Calculated properties

D022 VPt3 in I4/mmm / WC / magnetic moment 0.14 Bohr magnetons per atom; vs experimental value: saturation moment per atom 0.025 μB (4.2 K, high-field magnetization to 150 kOe)